Computed values

formula  space group  case  functional  remark  highest optical phonon frequency at Γ [cm⁻¹]  observed
Hf$_3$NbGa$_2$N$_2$  P3m1  -  r²SCAN  without LO-TO splitting  541  -
Hg3Zn2Se2Te3  R3m  -  r²SCAN  without LO-TO splitting  213  -
LaHfNbO$_6$  P-31c  -  GGA-PBEsol  without LO-TO splitting  708  -
TiTa2Cr  P4/mmm  -  HSE  without LO-TO splitting  253  -
HgAlSCl  P3m1  -  DFT-LDA  without LO-TO splitting  592  -
KAlSi  P63/mmc  -  DFT-LDA  without LO-TO splitting  453  -
RuPtP  F-43m  -  GGA-PBEsol  without LO-TO splitting  326  -
Mn$_2$Fe$_3$  Fmmm  -  PET-OMat-S (machine-learned potential)  without LO-TO splitting  296  -
BiSeBr  P2$_1$/m  same cell size and shape as BiTeBr  rVV10  without LO-TO splitting  160  BiSeBr (Pnma): highest zone-centre phonon 180 cm⁻¹ (film, Raman)
Sb$_4$AlNAs$_4$  I-4  -  GGA-PBEsol  without LO-TO splitting  381  -
Gd$_2$MnCo$_2$  Immm  -  MACE-MPA-0 (machine-learned potential)  not the ground state; without LO-TO splitting  202  -
FrLuS$_2$  P6$_3$/mmc  -  GGA-PBEsol  without LO-TO splitting  281  -